DFT results

Formula, Space group, System, Method, Remark, Highest phonon wavenumber at q = 0 (without LO–TO splitting) [cm-1], measured
LaFeO3, Imma, -, r2SCAN meta-GGA, doubtful; without LO-TO splitting, 677, "LaFeO3 (Pnma): highest zone-centre phonon = 641.9 cm⁻¹ (powder, 80 K, Raman)"
InAl3P2Sb2, Cm, "(001) biaxial strain, ε = -1%", SevenNet-0 (machine-learned potential), without LO-TO splitting, 404, -
alpha′-gallium(III) sulfide, Cc, -, DFT (PBEsol), without LO-TO splitting, 392, "highest zone-centre phonon = 407 cm⁻¹ (powder, Raman scattering)"
RbK2NbO4, I-42m, -, DFT (PBEsol), without LO-TO splitting, 800, -
FeBi2, Pnnm, -, MACE-MPA-0 (machine-learned potential), doubtful: it relaxed to a cell whose proportions differ from the given one's by over 8%; without LO-TO splitting, 192, -
GeBi4Te7, P-3m1, "(0001) biaxial strain, ε = -2%", r2SCAN+rVV10, without LO-TO splitting, 159, -
Au2TeS, Cmc21, -, PET-OMAD-S (machine-learned potential), without LO-TO splitting, 275, -
MnRu3Ga2, P-3m1, lattice parameters set to MnNi3Ga2 values, r2SCAN meta-GGA, without LO-TO splitting, 310, -
Ti2WCu, P4/mmm, -, PET-OMAD-S (machine-learned potential), without LO-TO splitting, 286, -
K2ThPbSeS3, Pm, -, r2SCAN meta-GGA, without LO-TO splitting, 273, -
SC16 gallium arsenide, -, -, SevenNet-l3i5 (machine-learned potential), without LO-TO splitting, 213, "GaAs (F-43m): highest zone-centre phonon = 269.1 cm⁻¹ (polycrystal, 295 K, micro-Raman)"
HfZr4S3Se7, P3m1, +3% [11-20] uniaxial strain, rVV10, without LO-TO splitting, 296, -